crystal & space group & system & observed & functional & remark & result \\
\hline
TiTaW4 & Cmmm & - & - & MS-B86bl & - & DOS near E_F (about ±0.2 eV) 0.659 states/eV per atom \\
PtSSe & P3m1 & - & - & optB86b-vdW & - & cell volume per atom 19 Å^3/atom \\
Hf2RuN3 & Immm & - & - & hybrid DFT (HSE06) & - & DOS near E_F (about ±0.2 eV) 0.188 states/eV per atom; G_VRH 121.1 GPa; aggregate Young's modulus Y (VRH) 318.3 GPa; polycrystalline Poisson's ratio ν (Hill average) 0.314; polycrystalline P-wave velocity 5.974 km s⁻¹; transverse sound velocity v_t of the polycrystalline aggregate 3.109 km s⁻¹ \\
CuHg2InTe4 & Cm & - & - & vdW-DF3-opt1 & without LO-TO splitting & highest Γ-point phonon frequency 175 cm^-1 \\
MgLaCu2 & P63/mmc & - & - & PET-OMat-S (machine-learned potential) & - & formation energy from the elements -0.2 eV per atom \\
FrLuTe2 & P63/mmc & - & - & PET-MAD-S 1.6 (machine-learned potential) & - & cell volume per atom 39 Å^3/atom \\
chalcopyrite lithium gallium selenide & - & - & - & SOGGA & - & mean high-frequency relative permittivity 5.976; directionally averaged long-wavelength refractive index 2.445; birefringence (n_e − n_o) 0.101 \\
WInO4 & Cmmm & +1% biaxial strain in the (001) plane & - & hybrid DFT (HSE06) & - & calculated band gap 0.0 eV \\
AlB3P3As & Pm & - & - & DFT (r2SCAN) & - & lowest ω_opt(Γ) (< 0 if imaginary) 110.4 cm^-1 \\
L12 trinickel aluminide & - & +2.4% (110) biaxial strain & unstrained Ni3Al (L12, Pm-3m): saturation moment per atom = 0.0575 μB & HISS & - & net magnetization 0.3 μB/atom \\
Al3B2As5 & Imm2 & -1.5% (100) biaxial strain & - & PET-MAD-S 1.6+D3(BJ) (machine-learned potential) & without LO-TO splitting & highest Γ-point phonon frequency 625 cm^-1 \\
copper germanium telluride & Imm2 & -0.75% axial strain in the [001] direction & - & DFT (r2SCAN) & - & cell volume per atom 27 Å^3/atom \\
wurtzite MgTe & P63mc & - & band gap = 3.49 eV (β, wurtzite, direct) & rMGGAC & - & calculated band gap 4.1 eV \\
Ca2Zn3STe4 & R3m & - & - & DFT-PBEsol & - & formation energy from the elements -0.8 eV per atom \\
Ruddlesden–Popper Sr3Ti2O7 & I4/mmm & -1.6% biaxial strain in the (001) plane & - & r2SCAN+D3(BJ)-ATM & - & E_strained − E_unstrained 6.993 meV/atom; avg. in-plane stress (+ = tension) -5.660 GPa \\
K2TlAsCl6 & R3 & under biaxial strain of +1.6% in the (11-20) plane, other dimensions fixed & - & MACE-MPA-0 (machine-learned potential) & - & E_strained − E_unstrained 1.281 meV/atom; avg. in-plane stress (+ = tension) 0.362 GPa \\
TiNb2Mo & F-43m & - & TiNb2Mo (alloy, Im-3m): Debye temperature = 322 K (calorimetric, T^3 term of low-temperature heat capacity) & DFT-PBEsol & - & θ_D from elastic constants 270.9 K \\
AlInSbBi & Pmm2 & -0.8% (010) biaxial strain & - & DFT-PBEsol & - & E_strained − E_unstrained 1.067 meV/atom; avg. in-plane stress (+ = tension) -0.659 GPa \\
Ni4Zn3Al & I4/mmm & at 5 GPa & - & hybrid DFT (HSE06) & - & lowest ω_opt(Γ) (< 0 if imaginary) 166.8 cm^-1 \\
V6RuMo & Amm2 & - & - & DFT-PBEsol & - & B_0 231 GPa \\
Ta2PdSi2 & Immm & - & - & MACE-MPA-0 (machine-learned potential) & - & highest zone-center phonon frequency of the computed cell 491.9 cm^-1 \\
Sr2AuAs & Fm-3m & - & - & DFT (r2SCAN) & without LO-TO splitting & highest Γ-point phonon frequency 126 cm^-1 \\
TiCo2Pt & P4/mmm & -2.25% (001) biaxial strain & - & hybrid DFT (HSE06) & doubtful & net magnetization 0.5 μB/atom \\
CaIr3B & Pm-3m & - & - & LDA (VWN) & - & DOS near E_F (about ±0.2 eV) 0.401 states/eV per atom \\
ordered Cd0.8Zn0.2S0.2Te0.8 & R3m & -1.5% (11-20) biaxial strain & - & DFT (LDA) & - & E_strained − E_unstrained 3.455 meV/atom; avg. in-plane stress (+ = tension) -1.209 GPa \\
Ca2MgCo2 & Immm & - & - & DFT-PBEsol & - & theoretical density 3.718 g/cm^3; average nearest-neighbor distance 2.644 Å; a-axis length 4.402 Å; b 5.047 Å; c-axis length 8.939 Å; ⟨d⟩ from the Co site to its 3 NNs 2.499 Å \\
CdNiC2O6 & R-3 & -2% biaxial strain in the (0001) plane & - & TASK & - & maximum spin magnetic moment on a single atom 1.725 μ_B \\
Pb4HgSTe4 & R3m & - & - & hybrid DFT (HSE06) & - & calculated band gap 0.5 eV \\
HfTiSn & I4mm & - & - & WC & - & DOS near E_F (about ±0.2 eV) 0.809 states/eV per atom; ⟨v_F⟩ 2.270 10⁵ m/s \\
Y3C & R-3c & - & - & DFT-PBEsol & - & cell volume per atom 24 Å^3/atom \\
platinum monogermanide & P3m1 & using the SnGe cell parameters & - & hybrid DFT (HSE06) & - & DOS near E_F (about ±0.2 eV) 0.399 states/eV per atom \\
Rb3AuBr2 & Immm & - & - & vdW-DF2 & - & cell volume per atom 43 Å^3/atom \\